First-principles data

| Crystal | Space group | System | Theory | Remark | Result | experimental value |
|---|---|---|---|---|---|---|
| hexagonal Pd₂Ge | P-62m | - | r2SCAN+D4 | - | volume 14.9 Å³ per atom | - |
| chalcopyrite AlAgTe₂ | - | - | LDA | - | formation energy -0.29 eV atom⁻¹ | - |
| Fe₄O₅ | Cmcm | - | r2SCAN+D4 | - | spin moment per Fe atom 3.65 Bohr magnetons; spin moment per O atom 0.34 Bohr magnetons | - |
| Eu₃S₄ | I-43d | - | PBEsol | - | a 8.398 Å | a = 8.537 Å (Th3P4 type) |
| Mg2GeSe4 | Pnma | - | AM05 | - | a 13.496 Å; b 7.860 Å; lattice parameter c 6.322 Å | - |
| Yb | Fm-3m | - | r2SCAN | - | a 5.185 Å | a = 5.46 Å (fcc, 298 K) |
| BiTeI | P3m1 | - | revPBE+D3 | the highest of several in any direction | LO phonon frequency at Γ 157 1/cm | - |
| ZnBaP₂O₇ | P-1 | - | LDA | - | a 5.233 Å; b 7.193 Å; lattice parameter c 7.455 Å; angle between the b and c axes 102.43 degrees; angle β between lattice vectors a and c 92.65 degrees; lattice angle γ 94.24 degrees | - |
| BaTe₄O₉ | C2/c | - | PBEsol | - | calculated electronic band gap 2.99 eV | - |
| C15 Ru₂La | - | - | RPBE | - | a 7.767 Å | a = 7.702 Å (cubic Laves phase, MgCu2 type) |
| CsSbS2 | P21/c | - | rev-vdW-DF2 | - | calculated Eg (direct) 1.94 eV | - |
| Hg₂SO₄ | P2/c | - | MS2 | - | calculated Eg (direct) 3.04 eV | - |
| Zn2MoO4(SeO3) | P21 | - | r2SCANh | - | volume 13.8 Å³ per atom | volume 13.87 Å³/atom (293 K, diffraction) |
| InCsTe₂ | C2/c | - | PBE+D3 | it relaxed far from the starting structure | a 12.386 Å; b 12.385 Å; lattice parameter c 17.905 Å; angle β between lattice vectors a and c 96.98 degrees | - |
| Nd10OSe14 | I41/acd | - | PBEsol | - | formation energy -2.02 eV atom⁻¹ | - |
| V₂CaO₆ | C2/m | r²SCAN-relaxed geometry | DD-RSH-CAM | - | calculated Eg (direct) 6.44 eV | - |
| Bi₂Ca | Cmcm | - | PBE | - | volume 31.5 Å³ per atom | volume 30.82 Å³/atom (diffraction) |
| CsIO₃ | R3m | r²SCAN-relaxed geometry | G0W0@r2SCAN, plus r2SCAN's shift by spin-orbit coupling | - | calculated Eg (direct) 5.32 eV | band gap 4.2 eV (powder) |
| chalcopyrite-type ZnGeP₂ | - | - | PBE+D3 | - | B0 82 GPa | bulk modulus 79 GPa (energy-dispersive x-ray diffraction in a diamond anvil cell) |
| δ′-Al₃Li | - | - | SCAN | - | volume 15.9 Å³ per atom | - |
| Na6Si3OS8 | P21/c | - | PBE | - | volume 22.9 Å³ per atom | - |
| Cd₄P₂I₃ | Pbca | - | HSE06+D3 | - | volume 27.8 Å³ per atom | volume 28.83 Å³/atom (diffraction) |
| ZnHoCsTe₃ | Cmcm | - | PBE+D3 | 4f levels left out | calculated electronic band gap 1.32 eV | band gap 2.12 eV (orthorhombic, approximate) |
| BaKB₅O₉ | P2₁/c | r²SCAN-relaxed geometry | HLE17 | - | calculated electronic band gap 6.68 eV | - |
| Ga₃Nd₃Ge₂O₁₀S₃ | P-62c | - | r2SCAN+D4 | - | a 10.026 Å; lattice parameter c 7.337 Å | a = 10.016, c = 7.337 Å (hexagonal, single crystal) |
| rock-salt EuS | Fm-3m | - | r2SCAN0 | - | B0 54 GPa | bulk modulus 61 GPa (cubic) |
| portlandite (CaO₂H₂) | - | - | RPBE | - | volume 13.4 Å³ per atom | volume 10.96 Å³/atom (298 K, diffraction) |
| Ti₅Sr₂Ba₃O₁₅ | C2/m | r²SCAN-relaxed geometry | DD-r2SCANH with spin-orbit coupling | - | calculated Eg (direct) 3.73 eV | Ba0.6Sr0.4TiO3 (alloy, Pm-3m): smallest direct gap 3.55 eV (film, optical transmission) |
| B2 CdTm | - | - | optB86b-vdW | - | B0 67 GPa | - |
| delta-TiN | - | - | OFR2 | the same as without the splitting, since it is a metal in OFR2 | frequency of the highest optical mode at Γ with LO–TO splitting 532 1/cm | - |
| Ruddlesden-Popper TiSr₂O₄ | I4/mmm | - | BLYP | - | formation energy -3.18 eV atom⁻¹ | formation enthalpy -2288 kJ/mol (298 K, Kubaschewski's thermochemical tables) |
| InF3 | R-3c | - | PBE | - | a 5.586 Å; lattice parameter c 14.566 Å | a = 5.41, c = 14.377 Å (diffraction) |